Calculated properties

Within PBEsol+U, Ti₄In₂CO (P3̄m1, trigonal) (-0.5% biaxial strain in the (0001) plane) is found to have a density of states N(E) averaged over approximately E_F ± 0.2 eV of 0.506 states/eV per atom. rhombohedral BaTiO₃ (R3m, rhombohedral) (at 3 GPa) was studied in CHGNet 0.3.0 (machine-learned potential), where its volume per atom equals 13.1 Å³ per atom. Measurements on BaTiO3 (R3m) at ambient pressure find a volume of 12.83 Å³/atom (diffraction). fcc Fe (Fm-3m) was studied in GGA-PBE (remark: not the ground state), where its Debye temperature derived from elastic moduli equals 605.3 K. When Fe (Im-3m) is measured, the Debye temperature is 453 K (calorimetric, fit to whole heat capacity curve). Within PW91, CoZrNi2Si4 (Pm) is found to have a formation energy per atom of -0.44 eV/atom. ZrSi₅Ge₆ (Pmm2, orthorhombic) was studied in PET-OMAD-S (machine-learned potential), where its lowest optical phonon frequency at Γ (imaginary shown as negative) equals -34.16 cm^-1. Within EAM (force field), Al is found to have a volume per atom of 16.6 Å³ per atom. As measured, Al (Fm-3m) has a volume of 16.41 Å³/atom (diffraction). Zr₃AlC₂ (P6₃/mmc, hexagonal) (on the lattice of Nb3AlC2) was studied in GGA-PBE, where its density of states N(E) averaged over approximately E_F ± 0.4 eV equals 0.378 states/eV per atom. Within r²SCAN, Ca₃Ga₈ (Immm, orthorhombic) (+1% biaxial strain in the (001) plane) is found to have a density of states N(E) averaged over approximately E_F ± 0.4 eV of 0.315 states/eV per atom, a total energy per atom referenced to zero strain of 1.640 meV per atom and an average in-plane stress (tensile positive) of 1.116 GPa.